First-principles data

At the PBE level, SrHgPBr [Pmm2] (+1% uniaxial strain along [001]) shows a longest distance from Sr to its first shell of neighbours of 3.251 Å. At the PBEsol level, phenacite-type germanium nitride (ε_biax = -1.5% in the (0001) plane) shows a strain normal to the (0001) plane of 0.800 %. At the HSE06@PBE level, the barium tin zirconium oxide BaSnZr2O6 [No. 123] shows a calculated band gap of 4.29 eV. At the rSCAN level, beta-brass (CuZn) [Pm-3m] (at 10 GPa) shows a density of states within about 0.2 eV of the Fermi level of 0.226 states/eV per atom and a mean Fermi velocity of 14.25 10⁵ m/s. At the r2SCAN level, the gallium scandium nitride Ga5ScN6 [No. 156] (remark: doubtful: it includes the strain energy of another functional's geometry) shows an energy of formation of -0.81 eV per atom. According to r2SCAN, PbZrO3 (lead zirconate) [No. 99] has a volume of 14.6 Å³ per atom. Experimentally, PbZrO3 (Pbam) has a volume of 14.25 Å³/atom (300 K, diffraction). According to PBE, the gallium aluminum nitride Ga6AlN7 [No. 12] (ε_biax = +1% in the (100) plane) has a volume of 9.7 Å³ per atom. At the PBEsol level, Ruddlesden-Popper Sr2TiO4 [I4/mmm] (at 10 GPa) shows a lattice constant a of 3.795 Å, a lattice constant c of 12.27 Å, a density of 5.396 g/cm³, a mean distance to the nearest neighbour of 2.055 Å, a shortest distance from O to its first shell of neighbours of 1.898 Å and a longest distance from O to its first shell of neighbours of 1.966 Å. Experimentally, Sr2TiO4 (I4/mmm) at ambient pressure has a density of 4.7 g/cm³. Experimentally, Sr2TiO4 (tetragonal layered perovskite, I4/mmm) at ambient pressure has a = 3.879, c = 12.593 Å (powder, from SrCO3 + TiO2, annealed 1100 C, X-ray diffraction).